First-principles data

| formula | space group | system | experiment | method | remark | result |
|---|---|---|---|---|---|---|
| Cs₂InBiI₆ | R3, no. 146 | on the lattice of Rb2InBiI6 | - | DFT-HSE06 | - | mean nearest-neighbor separation 3.271 Å; mean distance d_avg of the 6 nearest atoms from the Cs site 4.061 Å |
| La₂ScAlO₆ | C2/m, no. 12 | - | - | r2SCAN+rVV10 | - | CBM effective mass 0.88 m0 |
| Nb₄Mo₃Ni₂ | P3̄m1, no. 164 | -1.5% uniaxial strain along [1-100] | - | DFT-HSE06 | - | atomic volume 15.5 Å³/atom |
| K₃Ag₃SbAs | R3m, no. 160 | - | - | DFT-r2SCAN | - | optical absorption threshold at 10 per micron 1.939 eV; 589 nm reflectivity 35.31 %; index of refraction n for 589 nm light 3.808; Im(ñ) at 589 nm 0.654; index of refraction n for 193 nm light 1.038; Im(ñ) at 193 nm 1.115 |
| CaInPb | P6₃/mmc, no. 194 | at 2 GPa | - | LDA+SOC | - | atomic volume 25.3 Å³/atom |
| RhAgF₆ | R3̄, no. 148 | - | - | TM | - | near-Fermi-level density of states (DOS, window half-width ≈ 0.2 eV) 0.537 states/eV per atom; spin polarisation near the Fermi level -92.20 %; maximum spin magnetic moment on a single atom 0.798 μ_B |
| CH₃Cl | Cmc2₁, no. 36 | - | - | HSE06+D3 | - | computed E_gap 7.21 eV |
| Ge₄Sn₂Te₃Se₃ | C2/m, no. 12 | - | - | BEEF-vdW | - | atomic volume 28.6 Å³/atom |
| Ta₂Nb₂VC₅ | R3m, no. 160 | -0.75% biaxial strain in the (0001) plane | - | DFT-r2SCAN | - | atomic volume 10.7 Å³/atom |
| ZrRuCoGa | P-42m | - | - | WC | doubtful: it includes the strain energy of another functional's geometry | configurational energy (F4̄3m ordering taken as zero) -1.621 meV per atom |
| pyrite-type MnTe₂ | - | - | volume 27.89 Å³/atom (diffraction) | r2SCAN+rVV10 | - | atomic volume 28.1 Å³/atom |
| Sr₃Sc₃Ge₂NbO₁₄ | P321, no. 150 | - | - | MACE-MPA-0 (machine-learned potential) | - | lowest ω_opt(Γ) (< 0 if imaginary) 21.95 1/cm |